DFT results

Crystal & Space group & Theory & Atomic volume [Å³/atom] & experiment \\
\hline
cubic PdInSb & F-43m & r2SCAN+rVV10 & 22.3 & - \\
monoclinic AgCd(NO2)3 & C2 & DFT-r2SCAN & 15.2 & - \\
orthorhombic LaZnAl & Imma & r2SCAN+rVV10 & 21.3 & - \\
cubic Li2TlSb & Fm-3m & r2SCAN+rVV10 & 21.5 & - \\
rhombohedral RbSnF3 & R3c & rev-vdW-DF2 & 20.9 & RbSnF3 (P21/c): volume = 20.64 Å³/atom (296 K, diffraction) \\
La2O2Te & I4/mmm & r2SCAN+rVV10 & 22.1 & volume = 22.13 Å³/atom (diffraction) \\
MoH2 & P63mc & DFT-r2SCAN & 6.9 & - \\
Sc2Ta4O2Se11 & P-3m1 & r2SCAN+rVV10 & 19.9 & - \\